Computed values

| Crystal | Space group | Case | experiment | Theory | Remark | Calculated E_gap [eV] |
|---|---|---|---|---|---|---|
| Na2WOCl5 | I4mm | - | - | HSEsol | - | 0.00 |
| Be2Br3I | Cm | - | - | r²SCAN | - | 5.58 |
| Sn2Ge5Si | P3m1 | +3% uniaxial strain along [0001], other dimensions held | - | AM05 | - | 0.00 |
| InAlB2N4 | Pm | - | - | GW (G₀W₀@r2SCAN) | - | 3.56 |
| In3AsS3 | Cm | - | - | HSE | - | 1.15 |
| Sc3InO6 | P-3m1 | - | - | LDA | - | 2.71 |
| CrSn4 | Im-3m | on the lattice of CrAl4 | - | LAK | - | 0.00 |
| HfSTe | C2/m | - | - | vdW-DF2 | - | 0.00 |
| Ta3CN2 | Ima2 | - | - | HSE | - | 0.00 |
| MnPt4 | I4/m | - | - | r²SCAN | not the ground state | 0.00 |
| 3R-molybdenum diselenide | - | -1.2% biaxial strain in the (0001) plane | MoSe2 (R3m): optical gap 1.54 eV (nanostructure, 1 layer, photoluminescence) | DD-RSH-CAM | - | 1.40 |
| NaAgCaPbCl6 | R3 | - | - | HSE | - | 5.03 |
| Ga4AlP2As3 | R3m | - | - | HSE | - | 1.90 |
| RbSnInBr6 | P312 | - | - | GGA-PBEsol | - | 1.92 |
| Na3H2F | I4/mmm | - | - | GW (G₀W₀@r2SCAN) | - | 7.12 |
| TaIrAu | Imm2 | - | - | LDA | - | 0.00 |
| TiTaMoAl | F-43m | - | - | HSE | - | 0.00 |
| Ba5Sb4O15 | P-3m1 | - | - | N12-SX | - | 1.14 |
| Sr4Mg2Sb3As | Cm | - | - | HSE | - | 1.48 |
| Si2GeSn | P3m1 | at 0.5 GPa | - | optB88-vdW | - | 0.00 |
| PtAs2 | Pa-3 | - | band gap 0.8 eV (thermal gap) | GGA-PBEsol | - | 0.21 |
| InGaScAsS3 | Cm | - | - | evGW@r2SCAN | - | 2.14 |
| RuRh2Pt | I-4m2 | +1% uniaxial strain along [001] | - | WC | - | 0.00 |
| CsK3Cl4 | Cmmm | +3% biaxial strain in the (010) plane | - | r²SCAN | - | 5.43 |